{"formula": "La2Pd4AgSi3", "sg": "P-4m2", "case": "Cu substituting for Pd (site 2 of 3), 1 in 16", "xc": "DFT (r2SCAN)", "substitution energy [eV]": 0.98}
{"formula": "MgAu8Al2", "sg": "P-1", "case": "neutral Al-on-Au antisite (13-fold site), 33-atom cell", "xc": "DFT (r2SCAN)", "mean outward NN displacement Δr around the defect [angstrom]": -0.031, "maximum host-atom displacement [angstrom]": 0.434}
{"formula": "In₅AsP₃Sb", "sg": "P1", "xc": "GFN1-xTB (tight binding)", "incompressibility [GPa]": 60}
{"formula": "(110) Sc₃BC₃ surface", "sg": "P4/mmm", "case": "4.7 Å thin film", "xc": "DFT (LDA)", "remark": "doubtful: it includes the strain energy of another functional's geometry", "surface energy per unit area [J/m²]": 1.49}
{"formula": "TaCaNO₂", "sg": "I4/mcm", "case": "point defect Mo_Ta, sublattice concentration 1/8", "xc": "r²SCAN+rVV10", "calculated largest gap near EF [eV]": 0.444, "calculated E_LUMO − E_HOMO [eV]": 0.444, "experiment": "undoped TaCaNO2 (alloy, Pnma): band gap 2.6 eV"}
{"formula": "W₂Ta₂SSe₇", "sg": "P3m1", "case": "neutral point defect V_Ta (site 1 of 2), 48 atoms per supercell", "xc": "HSE06+D3(BJ)", "density of states within about 0.4 eV of the Fermi energy [states/eV per atom]": 0.251}
{"formula": "Ge4Se3Te", "sg": "Pm", "xc": "SCAN", "calculated largest gap near EF [eV]": 0.710, "calculated E_LUMO − E_HOMO [eV]": 0.710}
{"formula": "berndtite (tin disulfide)", "sg": "P3̄m1", "xc": "r²SCAN+D3(BJ)", "unit-cell parameter a [angstrom]": 3.659, "unit-cell parameter c [angstrom]": 5.954, "ρ [g/cm^3]": 4.397, "average nearest-neighbor distance ⟨dNN⟩ [angstrom]": 2.569, "average distance d_avg from Sn to the 6 nearest atoms [angstrom]": 2.569, "experiment": "a = 3.646, c = 5.893 Å (trigonal layered, single crystal, single-crystal XRD), density 4.5 g/cm³ (288 to 298 K)"}
{"formula": "Hf4AlC2Se", "sg": "P-6m2", "case": "neutral Al vacancy, 32-atom cell", "xc": "DFT (PBEsol)", "density of states within about 0.4 eV of the Fermi energy [states/eV per atom]": 0.323}
{"formula": "boron monoselenide (BSe)", "sg": "R3m", "case": "ultrathin sheet, 2 ML", "xc": "TASK", "CBM depth below vacuum [eV]": 2.33}
{"formula": "CuSr₂", "case": "(110)-oriented slab, ~8 Å thick, outermost Cu replaced by Au", "xc": "DFT (r2SCAN)", "density of states within about 0.2 eV of the Fermi energy [states/eV per atom]": 0.997}
{"formula": "(100) Zn₂CuAu surface", "sg": "Pmmn", "case": "8.8 Å thin film", "xc": "hybrid DFT (HSE06)", "remark": "doubtful: it includes the strain energy of another functional's geometry", "surface energy per unit area [J/m²]": 0.93}
{"formula": "(010) GaZnAgS₃ surface", "sg": "Cm", "case": "9.5 Å thin film", "xc": "hybrid DFT (HSE06)", "calculated lowest direct bandgap [eV]": 2.897}
{"formula": "ZnMgTe₂", "sg": "Pna2₁", "xc": "hybrid DFT (HSE06)", "calculated lowest direct bandgap [eV]": 2.740}
{"formula": "MoW₃S₃Se₅", "sg": "Pm", "case": "point defect Fe_Mo, sublattice concentration 1/4", "xc": "rVV10", "M_tot per cell [μ_B]": 2, "highest spin magnetic moment among all atomic sites [μ_B]": 1.264}
{"formula": "(010) Hg₂Cd₃S₂Te₃ surface", "sg": "Cm", "case": "6.6 Å thin film", "xc": "DFT (r2SCAN)", "average nearest-neighbor distance ⟨dNN⟩ [angstrom]": 2.631, "film thickness (nucleus to nucleus) [angstrom]": 5.136, "shortest nearest-neighbor distance [angstrom]": 2.493}
{"formula": "AlCo₄RuSi₄", "sg": "Amm2", "xc": "PBEsol+DMFT", "largest long-lived d-shell local moment in the paramagnetic state [μ_B]": 0.322, "highest instantaneous on-site magnetic moment of the d electrons [μ_B]": 1.381, "quasiparticle mass enhancement 1/Z": 1.490}
{"formula": "Sb₂S₂Se", "sg": "C2/m", "case": "point defect P_S (3-fold site), sublattice concentration 1/12", "xc": "SevenNet-l3i5 (machine-learned potential)", "remark": "doubtful: it includes the strain energy of another functional's geometry", "substitution energy [eV]": 0.97}
{"formula": "Na2Li2TaNb3Te8", "sg": "Cm", "xc": "DFT (r2SCAN)", "V/N [Å³/atom]": 24.1}
{"formula": "AlV₃Nb₂", "sg": "R3̄m", "xc": "r²SCAN+SOC", "density of states within about 0.4 eV of the Fermi energy [states/eV per atom]": 1.048}
{"formula": "Ag₃CuSc₄O₈", "sg": "R3̄m", "xc": "MACE-MPA-0 (machine-learned potential)", "incompressibility [GPa]": 119}
{"formula": "inverse perovskite InTi₃N", "case": "point defect Zr_Ti, 16.7% Zr substitution", "xc": "DFT (LDA)", "calculated E_LUMO − E_HOMO [eV]": 0.000}
{"formula": "Heusler Ni₂LiGe", "xc": "DFT (PBEsol)", "density of states within about 0.4 eV of the Fermi energy [states/eV per atom]": 0.584}
{"formula": "Pt₄La₂Mg₃Ca", "sg": "C222", "xc": "hybrid DFT (HSE06)", "density of states within about 0.4 eV of the Fermi energy [states/eV per atom]": 0.434}
{"formula": "HfRb₂ClBr₅", "sg": "I4mm", "case": "neutral point defect V_Rb, supercell size: 36 atoms, reference: pure elements", "xc": "DFT (r2SCAN)", "remark": "doubtful: the cell's symmetry or starting geometry may have kept it from a lower structure", "E_form [eV]": 5.26}
{"formula": "(101) Ni₄Rh₃ surface", "sg": "I4/mmm", "case": "7.8 Å thin film", "xc": "r²SCAN+rVV10", "work function [eV]": 4.52}
{"formula": "Ru3Ag2Cu2", "sg": "P-1", "xc": "SevenNet-l3i5 (machine-learned potential)", "V/N [Å³/atom]": 14.9}
{"formula": "PdTa", "sg": "P4/nmm", "case": "point defect Ca_Pd, sublattice concentration 1/16", "xc": "DFT (PBEsol)", "substitution energy [eV]": 3.08}
{"formula": "tritin tetroxide (Sn₃O₄)", "sg": "Pbam", "case": "neutral point defect V_O (site 2 of 2), Sn-rich limit, 42-atom supercell", "xc": "DFT (PBEsol)", "E_form [eV]": 1.39}
{"formula": "Ca₄PoTe₃", "sg": "Pm3̄m", "xc": "DFT (PBEsol)", "isotropic aggregate VP [km/s]": 3.830, "vt (polycrystal) [km/s]": 2.232, "ΘD (elastic) [K]": 232.6}
{"formula": "ZnCd₄S₄Te", "sg": "Imm2", "xc": "Stillinger-Weber (force field)", "remark": "without LO-TO splitting", "top zone-centre optical mode [1/cm]": 427}
{"formula": "YRh2Sn", "sg": "I4/mmm", "xc": "OFR2", "density of states within about 0.4 eV of the Fermi energy [states/eV per atom]": 0.469}